Simulation summary

At the EAM (force field) level, FeNi₃ intermetallic in No. 69 shows an atomic volume of 11 A^3/atom. In the lab, FeNi3 (Pm-3m) shows a volume of 11.14 Å³/atom (diffraction). According to DFT (PBEsol), ordered Ta₀.₅Nb₀.₅W₃ in No. 47 has an atomic volume of 16 A^3/atom. At the DFT (r2SCAN) level, La₃Au₃Al₅Ga intermetallic in No. 8 shows an atomic volume of 23 A^3/atom. According to PET-OMat-S (machine-learned potential), MnRu₂Al₅ intermetallic in No. 139 has an atomic volume of 14 A^3/atom. At the DFT (LDA) level, the cobalt gallium germanide Co₂GaGe₂ in No. 164 shows an atomic volume of 13 A^3/atom. According to DFT (PBEsol), FrPbSb in C2/m has an atomic volume of 42 A^3/atom. At the DFT (PBEsol) level, CoGeLaPbSi in No. 44 shows an atomic volume of 20 A^3/atom. At the DFT (PBEsol) level, Ru₂PtNi intermetallic in No. 160 shows an atomic volume of 13 A^3/atom. According to DFT (PBEsol), ordered Cs₀.₄Li₀.₆Br in No. 12 has an atomic volume of 30 A^3/atom. According to hybrid DFT (HSE06), Ge₃ScSi₃Y in No. 12 has an atomic volume of 19 A^3/atom. At the PET-MAD-S 1.6 (machine-learned potential) level, Bi₃SbSc₄ in No. 13 shows an atomic volume of 27 A^3/atom. According to DFT (r2SCAN), weissbergite (TlSbS2) in P-1 has an atomic volume of 28 A^3/atom. In the lab, it shows a volume of 26.66 Å³/atom (diffraction).